- NiPdCoFe (Pmmm), -2% uniaxial strain along [100]: PBE net magnetization 1.38 μ_B/atom; vs experimental value: unstrained NiPdCoFe (alloy, Fm-3m): saturation moment per atom 1.453 μB (50 K, isothermal magnetization)
- MnRh (Pm-3m), -1% biaxial strain in the (001) plane: revPBE net magnetization 2.05 μ_B/atom